Calculated properties

We ran r²SCAN on the (100) surface of LaBi3 [I4/mmm] (thickness t = 11.8 Å) and found that its density of electronic states g(E) within roughly 0.2 eV on either side of the Fermi level is 0.520 states/eV per atom.

When undoped Sr3V2O8 (R-3m) is measured, the band gap is 3.75 eV (powder, UV-vis diffuse reflectance). We ran HSE06 on Al substituting for V in Sr3V2O8 [R-3m] (25% Al) (remark: doubtful: the cell's symmetry or starting geometry may have kept it from a lower structure) and found that its theoretical max. energy gap near E_F is 3.171 eV, its theoretical gap between the highest occupied and lowest unoccupied levels is 0.883 eV and its maximum atom-resolved spin moment is 0.544 μB.